{"formula": "orthorhombic Ti3NbSn2", "sg": "Cmmm", "xc": "r2SCAN", "V/N [Å³ per atom]": 18.4}
{"formula": "orthorhombic Y2ScAu", "sg": "Imm2", "xc": "r2SCAN", "V/N [Å³ per atom]": 26.0}
{"formula": "C10H4N4S2", "sg": "P21/c", "xc": "r2SCAN+rVV10", "V/N [Å³ per atom]": 11.2}
{"formula": "C4H12N10O8", "sg": "P-1", "observed": "volume = 9.45 Å³/atom (173 K, diffraction)", "xc": "r2SCAN+rVV10", "V/N [Å³ per atom]": 9.0}
{"formula": "orthorhombic Na4LiVI8", "sg": "Cmmm", "xc": "r2SCAN+U+rVV10", "V/N [Å³ per atom]": 34.8}
{"formula": "tetragonal La2MgIr3Al4", "sg": "P-4m2", "xc": "r2SCAN", "V/N [Å³ per atom]": 19.7}
{"formula": "Y4P2SeS", "sg": "P2/m", "xc": "r2SCAN", "V/N [Å³ per atom]": 22.8}
{"formula": "rhombohedral RbCuIn2Br8", "sg": "R-3", "xc": "r2SCAN+rVV10", "V/N [Å³ per atom]": 31.0}